GaN
functional: GGA-PBEsol
V/N: 11.4 Å³/atom
expt.: volume 11.52 Å³/atom (diffraction)

layered alpha-AlLiO₂, (0001) biaxial strain, ε = -0.75%
functional: GGA-PBEsol
V/N: 7.9 Å³/atom
expt.: unstrained AlLiO2 (P41212): volume 10.43 Å³/atom (345 K, diffraction)

Ir3PdGeSi3 (Pm)
functional: GGA-PBE
V/N: 15.1 Å³/atom

orthorhombic Nb₃Zr₂CN₄ (Immm), (001) biaxial strain, ε = -3%
functional: MACE-MPA-0 (machine-learned potential)
V/N: 11.4 Å³/atom